First-principles data

## WFeAl2Si2 (Pmma, orthorhombic)
DFT-HSE06 results
computed band gap E_g: 0.61 eV

## Na3Sr2CaIn3O9 (C2)
DFT-HSE06 results
computed band gap E_g: 3.98 eV

## Ru2Al2Ge (I4/mmm, tetragonal)
DFT-r2SCAN results
bulk elastic modulus: 199 GPa

## LaY2N3 (P4/nmm, tetragonal)
DFT-r2SCAN results
mean atomic volume: 16.1 Å³ per atom

## Mn7Ge4 (P6_3/mmc, hexagonal)
DFT-r2SCAN results
shear modulus μ: 57 GPa
tensile modulus: 136 GPa

## HfTaC2 (R-3m, rhombohedral)
DFT-r2SCAN results
bulk elastic modulus: 294 GPa

## CdSe (P3_121, trigonal)
r2SCAN+rVV10 results
shear modulus μ: 18 GPa
tensile modulus: 40 GPa
lab value: CdSe (P63mc): shear modulus = 15.29 GPa (polycrystal, 295 K, from pulse-echo speeds of sound), Young's modulus = 42 GPa

## Na2InGaGe4N8 (Pc)
r2SCAN+rVV10 results
bulk elastic modulus: 157 GPa